Simulation summary

DFT (PBE) run on ordered AlP0.25As0.5Sb0.25 [Pmm2, no. 25] finished: atomic volume = 24.3 Å^3/atom
DFT (r2SCAN) run on AlB2-type TiB2 [P6/mmm], -2% biaxial strain in the (11-20) plane finished: atomic volume = 8.2 Å^3/atom [observed: unstrained TiB2 (P6/mmm): volume 8.59 Å³/atom (diffraction)]
DFT (PBEsol) run on YVO3 [Imma, no. 74], [010] axis strained uniaxially by +1% finished: atomic volume = 11.1 Å^3/atom [observed: unstrained YVO3 (Pnma): volume 11.14 Å³/atom (diffraction)]
MACE-MPA-0 (machine-learned potential) run on Ca6AgIn [P-6m2, no. 187] finished: atomic volume = 32.6 Å^3/atom
PET-OMat-S (machine-learned potential) run on NiPd [C2/m, no. 12] finished: atomic volume = 13.2 Å^3/atom
PET-MAD-S 1.6 (machine-learned potential) run on WSiC2 [P3m1, no. 156] finished: atomic volume = 11.4 Å^3/atom
DFT (PBEsol) run on SrBaHf2O6 [P4/mmm] finished: atomic volume = 14.0 Å^3/atom
DFT (PBE) run on ordered LiTa0.5Nb0.5O3 [R-3, no. 148], [11-20] axis strained uniaxially by -3% finished: atomic volume = 10.7 Å^3/atom
PBE+U run on BaVO3 [P1, no. 1] finished: atomic volume = 13.6 Å^3/atom
DFT (PBEsol) run on zircon-type LuPO4 [I41/amd] finished: atomic volume = 11.5 Å^3/atom [observed: volume 11.44 Å³/atom (298 K, diffraction)]
SevenNet-l3i5 (machine-learned potential) run on ordered In0.5Al0.5GaO3 [Cm, no. 8], [100] axis strained uniaxially by +2.4% finished: atomic volume = 11.2 Å^3/atom
DFT (PBEsol) run on ordered TiW0.5Mo0.5Al6 [I4/mmm, no. 139], pressure: 9 GPa finished: atomic volume = 14.2 Å^3/atom
DFT (PBEsol) run on ordered Si0.5Sn0.5 [Iba2, no. 45] finished: atomic volume = 24.1 Å^3/atom
TPSS run on LiAu2 [Cmmm, no. 65] finished: atomic volume = 17.4 Å^3/atom
DFT (PBE) run on W4BTe [I-4m2, no. 119] finished: atomic volume = 17.4 Å^3/atom
DFT (PBE) run on tin carbide [P3m1, no. 156], pressure: 4.5 GPa finished: atomic volume = 15.9 Å^3/atom
DFT (PBE) run on NbNiSi4 [Amm2, no. 38], pressure: 4 GPa finished: atomic volume = 13.4 Å^3/atom
DFT (PBE) run on AgPbN [P63mc] finished: atomic volume = 18.5 Å^3/atom
CHGNet 0.3.0 (machine-learned potential) run on vanadium [Im-3m, no. 229] finished: atomic volume = 13.5 Å^3/atom [observed: volume 13.89 Å³/atom (diffraction)]
optB88-vdW run on cesium sodium indium chloride [Fm-3m, no. 225], (001)-plane biaxial strain: +0.8% finished: atomic volume = 29.8 Å^3/atom
SevenNet-l3i5 (machine-learned potential) run on ordered Hf0.5Zr0.5O2 [I-4m2, no. 119] finished: atomic volume = 14.5 Å^3/atom
PET-MAD-S 1.6 (machine-learned potential) run on LiPt [P213, no. 198] finished: atomic volume = 13.3 Å^3/atom [observed: LiPt (P-6m2): volume 13.62 Å³/atom (diffraction)]
DFT (PBEsol) run on Co2Si [Fm-3m] finished: atomic volume = 11.8 Å^3/atom [observed: Co2Si (Pnma): volume 10.89 Å³/atom (diffraction)]
r²SCAN+D3(BJ) run on ordered In0.5Ga0.5S0.25Se0.75 [P3m1, no. 156] finished: atomic volume = 26.2 Å^3/atom